Simulation summary

chalcopyrite MgSiAs2 (space group I-42d), +1.6% biaxial strain in the (100) plane, other dimensions held / DD-r2SCANH / computed direct band gap 2.029 eV [expt.: unstrained MgSiAs2 (I-42d): optical gap = 1.83 eV (at an unstated temperature)]
monoclinic ZrSnPtSe6 (space group Cm) / DFT-r2SCAN / computed direct band gap 1.197 eV
zinc-blende ZnS (space group F-43m) / HSEsol / computed direct band gap 3.229 eV [expt.: band gap = 3.6 eV (sphalerite, at Γ)]
orthorhombic In3AlP3As (space group Amm2) / DFT-HSE06 / computed direct band gap 1.712 eV
rhombohedral In3Ga2AsSb4 (space group R3m) / HISS+SOC / computed direct band gap 0.205 eV
LiLu2NbO6 (space group R3) / DFT-HSE06 / computed direct band gap 5.509 eV
B4P2AsSb (space group P3m1) / r2SCANh / computed direct band gap 1.801 eV
rhombohedral PbAs2S4 (space group R-3m) / DFT-HSE06 / computed direct band gap 1.401 eV
stannite Cu2ZnGeS4 / HISS / computed direct band gap 2.374 eV [expt.: band gap = 2.25 eV (stannite, 300 K, direct)]
rhombohedral Ba2La4SO7 (space group R3m) / DFT-HSE06 / computed direct band gap 4.659 eV
tetragonal Cd2GeSe4 (space group I-42m) / DFT (LDA) / computed direct band gap 1.160 eV
Rb2NaInF6 (space group I4/m), +2.4% biaxial strain in the (110) plane / DFT-HSE06 / computed direct band gap 7.630 eV
tetragonal InAlAsSb (space group P-4m2) / WC (remark: doubtful: the gap is so narrow that the bands may be crossed or inverted) / computed direct band gap 0.101 eV
rhombohedral RbTlSe (space group R3m) / DFT-r2SCAN / computed direct band gap 1.969 eV
monoclinic Ca4Au2SbP (space group P2/m) / DFT-HSE06 (remark: doubtful: the gap is so narrow that the bands may be crossed or inverted) / computed direct band gap 0.143 eV
tetragonal Mg2PbSiSb4 (space group I-4), +1.6% biaxial strain in the (001) plane, other dimensions held / LAK / computed direct band gap 0.554 eV
rhombohedral Ba3In4O9 (space group R-3) / evGW0@r2SCAN / computed direct band gap 3.121 eV
rhombohedral CsAsTe2 (space group R3m) / DD-r2SCANH / computed direct band gap 1.557 eV
cubic AlNbO4 (space group F-43m) / TPSS / computed direct band gap 5.494 eV
CaAgP (space group F-43m) / M05-2X / computed direct band gap 2.957 eV
Al2S2Se (space group Cc) / DFT-HSE06 / computed direct band gap 3.979 eV / reciprocal of the direction-averaged inverse hole effective mass 1.599 m0
Sc2Se3 (space group Immm) / revM06 / computed direct band gap 3.837 eV [expt.: Sc2Se3 (Fddd): band gap = 2.13 eV]
orthorhombic RbCaAuS2 (space group Cmme) / DFT-HSE06 / computed direct band gap 3.510 eV
rhombohedral Ag3TiF7 (space group R3m) / rev-vdW-DF2 / computed direct band gap 1.551 eV
Te2As2S (space group R-3m) / ωB97X / computed direct band gap 5.242 eV
monoclinic AuPS2 (space group Cm) / rVV10 / computed direct band gap 0.489 eV
orthorhombic SrSn3Se4 (space group Cmmm) / r2SCAN-L (remark: doubtful: the gap is so narrow that the bands may be crossed or inverted) / computed direct band gap 0.086 eV
3C-SiC (space group F-43m), +1% biaxial strain in the (111) plane, other dimensions held / WC / computed direct band gap 4.420 eV [expt.: unstrained SiC (3C, F-43m): smallest direct gap = 6.0 eV (298 K)]
trigonal CdZnSeTe (space group P3m1), -1.5% biaxial strain in the (0001) plane / DFT-r2SCAN / computed direct band gap 0.613 eV
orthorhombic Ga2AlN2P (space group Imm2), +1% biaxial strain in the (100) plane / TASK / computed direct band gap 1.010 eV
CsBr2 (space group C2/m) / DFT (LDA) / computed direct band gap 1.797 eV
tetragonal MgCd2Be2Te5 (space group I-4m2), +1.12% shear strain between [001] and [110] / r2SCAN0 / computed direct band gap 3.398 eV